hexagonal TaB$_2$ by PBEsol -> K$_0$ 320 GPa; vs measured: bulk modulus 336.3 GPa (AlB2-type hexagonal, powder, equation of state from high-pressure X-ray diffraction)
C3 Hf1 Ti2 (space group I4/mmm) by PBEsol -> K$_0$ 257 GPa
ordered Ga$_{0.5}$Al$_{0.5}$P (space group P$\bar{4}$m2) by PBEsol -> K$_0$ 86 GPa
ordered ZnTe$_{0.25}$S$_{0.75}$ (space group P$\bar{4}$3m) by PET-OMAD-S (machine-learned potential) -> K$_0$ 67 GPa
Al5 Ru1 Ti2 (space group P4/mmm) by MACE-MPA-0 (machine-learned potential) -> K$_0$ 133 GPa
MgO (space group Fm-3m), +1.5% shear strain between [110] and [001] by PBEsol -> K$_0$ 157 GPa; vs measured: unstrained MgO (Fm-3m): bulk modulus 160.3 GPa (isothermal)
Al2 Co1 Ru1 (space group P4/mmm), 1:1 superlattice by PET-OMat-S (machine-learned potential) -> K$_0$ 180 GPa
AlB2-type YB$_2$ by PBEsol -> K$_0$ 173 GPa
Mo3 Ni1 (space group Pm$\bar{3}$m) by PBEsol -> K$_0$ 263 GPa
Ni2 Sn1 Zr1 (space group Fm$\bar{3}$m) by PET-OMAD-S (machine-learned potential) -> K$_0$ 148 GPa
inverse perovskite Sc$_3$InC by PBEsol -> K$_0$ 105 GPa
ordered In$_{0.5}$Al$_{0.5}$N (space group R$\bar{3}$m), +1.12% shear, axes [1$\bar{1}$00] and [0001] by PBEsol -> K$_0$ 215 GPa
NaLi2P (space group Fm-3m) by r2SCAN -> K$_0$ 41 GPa
ordered LiBr$_{0.5}$Cl$_{0.5}$ (space group P4/mmm) by PBEsol -> K$_0$ 32 GPa
C2 W1 Zr1 (space group P$\bar{6}$m2) by PBEsol -> K$_0$ 308 GPa
Cs2HgO2 (space group I4/mmm) by PET-OMAD-S (machine-learned potential) -> K$_0$ 24 GPa
L12 LuAl$_3$ by PW91 -> K$_0$ 79 GPa
C2 Si1 Ti1 (space group R3m) by PBEsol -> K$_0$ 190 GPa
HfTi2NbN4 (space group P-6m2) by PET-OMAD-S (machine-learned potential) -> K$_0$ 258 GPa
N3 Na1 (space group R$\bar{3}$m) by PBEsol -> K$_0$ 28 GPa; vs measured: N3 Na1 (C2/m): bulk modulus 17.56 GPa (equation of state)
Li2 Mg1 O2 (space group P$\bar{3}$m1) by PBE+D3(BJ) -> K$_0$ 118 GPa
body-centered cubic Ba, external pressure of 3 GPa by LDA -> K$_0$ 17 GPa; vs measured: Ba (bcc, Im-3m) at ambient pressure: bulk modulus 9.76 GPa (293 K)
fcc Hf by PET-OMAD-S (machine-learned potential) -> K$_0$ 110 GPa; vs measured: Hf (P63/mmc): bulk modulus 109 GPa
ordered In$_{0.25}$Ga$_{0.25}$Al$_{0.5}$P (space group P$\bar{4}$2m) by PET-OMAD-S (machine-learned potential) -> K$_0$ 77 GPa
hcp Cd (space group P63/mmc) by PBEsol (remark: doubtful: the k-mesh, or the interpolation on it, may be too coarse) -> K$_0$ 59 GPa; vs measured: bulk modulus 47.7 GPa
C1 Hf1 N2 Ti2 (space group I4/mmm) by PET-OMAD-S (machine-learned potential) -> K$_0$ 256 GPa
delafossite CuGaO$_2$ by LDA -> K$_0$ 195 GPa; vs measured: bulk modulus 202 GPa (delafossite, powder)
Al2 Au1 Co1 (space group Fm$\bar{3}$m) by r2SCAN -> K$_0$ 168 GPa
Mo1 N3 Ti1 Zr1 (space group I4mm) by PBEsol -> K$_0$ 282 GPa
Al2 Rh1 Ti1 (space group P$\bar{6}$m2) by r2SCAN -> K$_0$ 139 GPa
NaCl-type TlI by PET-OMAD-S (machine-learned potential) -> K$_0$ 17 GPa; vs measured: TlI (Cmcm): bulk modulus 17.1 GPa
MoRu2Al (space group P4/mmm) by PBEsol -> K$_0$ 265 GPa